HSEsol run on AlN2Y (P3m1, #156) finished: theoretical band gap = 2.88 eV
rev-vdW-DF2 run on Br6Cu2Re (R-3, #148) finished: theoretical band gap = 0.23 eV
HSEsol run on LaO6Sc2Y (R3, #146) finished: theoretical band gap = 5.77 eV
HSE06 run on AgOPTh, (100) thin film, about 8 Å thick (on the ordered crystal's own axes), with Zr for the outermost Th finished: theoretical band gap = 0.67 eV
PBE0@PBE run on SnTe2Zn (R3m, #160) finished: theoretical band gap = 0.78 eV
HSE06 run on AsClMgZn (P3m1, #156) finished: theoretical band gap = 0.54 eV
PBE+D3 run on CdCl4Li2 (Fd-3m, #227) finished: theoretical band gap = 3.67 eV
PBE run on Pb3Sn(0001) slab (P6_3/mmc, #194), 14.1 Å film finished: theoretical band gap = 0.00 eV
PBE+D3(BJ) run on CGeSi2(11-20) slab (R3m, #160), 6.7 Å film finished: theoretical band gap = 0.00 eV
HSE06@PBE run on Mg2SnSiN4 (P21) finished: theoretical band gap = 3.59 eV
HSE06@PBE run on scheelite CaO4W(001) slab, 8.6 Å film finished: theoretical band gap = 5.81 eV
LDA run on IPPt (P3m1, #156), ultrathin sheet, 2 layers finished: theoretical band gap = 0.00 eV
PBE run on ordered Pb2SnSe2Te0.5S0.5 (Amm2, #38) (remark: doubtful: the gap is so narrow that the bands may be crossed or inverted) finished: theoretical band gap = 0.07 eV
HSE06@PBE run on ordered HfSi0.5Ge0.5O4 (Immm, #71) finished: theoretical band gap = 3.41 eV
HSE06@PBE run on o-HfO2 (Pca2_1, #29) finished: theoretical band gap = 6.30 eV [expt.: HfO2 (phase not stated): band gap = 5.8 eV (approximate)]
HSE06@PBE run on AlTaO4 (I41md) finished: theoretical band gap = 4.57 eV
LDA run on ordered W0.25Mo0.75Se0.25S1.25Te0.5 (Pm, #6) finished: theoretical band gap = 0.43 eV
PBE run on HInO2 (Pmn21), (100) surface, 10.0 Å film finished: theoretical band gap = 1.53 eV [expt.: HInO2 (Pmn21): optical gap = 3.7 eV (at an unstated temperature, by diffuse reflectance, on a powder)]
r2SCAN run on ordered W0.5Mo0.5STe (Cm, #8), ultrathin sheet, 2 layers finished: theoretical band gap = 0.00 eV
PBE0@PBE run on P2Zn, (001) thin film, about 14 Å thick, with As for the outermost P finished: theoretical band gap = 2.75 eV
LDA run on B2Mo (P6_3/mmc, #194) finished: theoretical band gap = 0.00 eV [expt.: B2Mo (hexagonal, P6/mmm): band gap = 0 eV (metallic, no gap)]
HSE06@PBE run on Ga3Al2P4As (Imm2), (100) surface, 5.9 Å film finished: theoretical band gap = 1.14 eV
HSE06 run on AlInS4Zn(11-20) slab (R3m, #160), 9.9 Å film finished: theoretical band gap = 2.29 eV
PBE0 run on YInSc4Al4N10 (P-1) finished: theoretical band gap = 2.90 eV